## CGeSi₂ (P4̄m2)
PET-MAD-S 1.6 (machine-learned potential) results
largest normal-mode wavenumber at the simulation cell's Brillouin-zone center: 650.7 cm^-1

## (001) intermetallic Ni₂Cu₃ surface (Immm), film thickness 19.0 Å
GGA-PBE results
remark: doubtful
spin polarization near the Fermi level: -48.32 %

## rutile MoO2 (P42/mnm), (001) surface, 6.3 Å film
GGA-PBEsol results
mean density of states in a window of roughly ±0.2 eV centred on E_F: 0.322 states/eV per atom

## Ru2B3 (P63/mmc)
GGA-PBEsol results
volume per atom: 9.2 Å³ per atom
experimental value: volume 9.36 Å³/atom (diffraction)

## (110) O₄SiSn surface (C222₁), film thickness 15.3 Å
GGA-PBE results
E_vac − E_CBM: 5.66 eV

## Ba2YNbO6 (Fm-3m), (110) surface, 12.0 Å film
GGA-PBE results
ionisation energy: 5.22 eV

## HfO2 (P42/nmc), Ta substituting for Hf, 1 in 8
RPBE results
remark: doubtful: it includes the strain energy of another functional's geometry
ΔE_sub: 3.41 eV

## (112̄0) AsGaInSb surface (R3m), film thickness 6.6 Å
GGA-PBE results
mean nearest-neighbour distance: 2.579 Å
z_max − z_min of the slab's atomic positions: 4.932 Å
shortest interatomic contact: 2.451 Å

## Ni (Fm-3m), neutral Ni interstitial, 27-atom cell
LDA results
mean density of states in a window of roughly ±0.4 eV centred on E_F: 1.524 states/eV per atom
spin polarization near the Fermi level: -50.41 %
maximum local spin moment: 0.598 Bohr magnetons

## In₂GaAlN₄ (indium gallium aluminum nitride) (Cm), neutral Al-on-In antisite defect (Al_In) (site 1 of 2), 32-site supercell, all Δμ = 0 relative to the elemental phases
PET-OMat-S (machine-learned potential) results
E_f: -2.71 eV

## MgZn3O4 (Pm-3m)
r²SCAN results
cell parameter a: 4.260 Å

## (001) B20 ruthenium monosilicide surface, film thickness 7.1 Å
r²SCAN results
WF: 4.65 eV

## GeHfN₄Si (Cc)
HSE06@PBE results
calculated bandgap energy: 2.77 eV

## ScCu₂InO₄ (scandium copper indium oxide) (C2/m), (010) slab, film thickness 6.5 Å
PBEsol+U results
remark: doubtful: it includes the strain energy of another functional's geometry
E_surf: 1.09 J/m2

## Ga3AlN2P2 (Cm), neutral Ga vacancy (next to 2 N), 32-atom cell, from the pure elements
GGA-PBEsol results
E_f: 3.29 eV

## (112̄0) intermetallic CoPd surface (P6̄m2), film thickness 7.9 Å
GGA-PBEsol results
E_surf: 2.10 J/m2

## K2Se (I4/mmm), under +1.5% of biaxial strain in the (001) plane
HSE06@PBE results
calculated max. energy gap near E_F: 2.955 eV
calculated energy separation between the highest filled and lowest empty states: 2.955 eV

## WMoO₆ (tungsten molybdenum oxide) (Pm), 2D form, 2-layer
PBE0@PBE results
remark: doubtful
ionisation energy: 9.16 eV

## ScAl₂N₃ (scandium aluminum nitride) (P3m1), neutral N vacancy (V_N) (next to 1 Al and 3 Sc), 24-site supercell, all Δμ = 0 relative to the elemental phases
GGA-PBEsol results
E_f: 4.42 eV

## cubic BAs (F-43m), (110) surface, 15.3 Å film
GGA-PBE results
ionisation energy: 5.08 eV

## 4H-tin(IV) sulfide, 2D form, layer number N = 1
PBE+D3 results
ionisation energy: 6.81 eV
experimental value: SnS2 (P-3m1): ionisation energy 6.54 eV

## ThCl4 (I41/amd)
HSE03 results
calculated min. direct gap: 5.164 eV

## MgZnSe₂ (magnesium zinc selenide) (R3̄m), (101̄0) slab, film thickness 6.6 Å
GGA-PBEsol results
E_vac − E_CBM: 4.60 eV

## Sc₂In₂AlN₅ (scandium indium aluminum nitride) (Imm2), (010) slab, film thickness 4.6 Å
GGA-PBE results
E_vac − E_CBM: 2.87 eV

## InGaO₃ (indium gallium oxide) (R3̄), (0001) slab, film thickness 14.1 Å
GGA-PBEsol results
calculated min. direct gap: 1.756 eV
experimental value: bulk InGaO3 (β-Ga2O3 type, C2/m): band gap 3.3 eV (approximate)

## hcp Ru (P63/mmc)
GGA-PBE results
mean density of states in a window of roughly ±0.4 eV centred on E_F: 0.838 states/eV per atom

## Y₂InGa₃N₆ (yttrium indium gallium nitride) (P31m)
r²SCAN results
remark: doubtful: it includes the strain energy of another functional's geometry
alloy formation enthalpy from the P3m1 parent compounds InGaN₂ and YGaN₂: -0.624 meV/atom

## Ni₆Se₂Si (I4mm)
SevenNet-l3i5 (machine-learned potential) results
volume per atom: 13.1 Å³ per atom

## In₂GaAlP₄ (indium gallium aluminum phosphide) (R3m)
RPBE results
calculated max. energy gap near E_F: 0.954 eV
calculated energy separation between the highest filled and lowest empty states: 0.954 eV
experimental value: Al0.25Ga0.25In0.5P (alloy, F-43m): band gap 2.25 eV (disordered alloy, at direct-indirect crossover composition)

## TaSnS3Se (Pm), Ga substituting for Sn, 1 in 4
PET-OMAD-S (machine-learned potential) results
remark: doubtful: it includes the strain energy of another functional's geometry
ΔE_sub: -0.07 eV

## Nb3VC2 (P3m1)
GGA-PBE results
volume per atom: 13.4 Å³ per atom

## HgS₃Se₃Zn₅ (P3m1), substitutional As impurity at the S site (As_S) (next to 3 Hg and 1 Zn), 1 in every 9 substituted
PET-OMat-S (machine-learned potential) results
ΔE_sub: 1.43 eV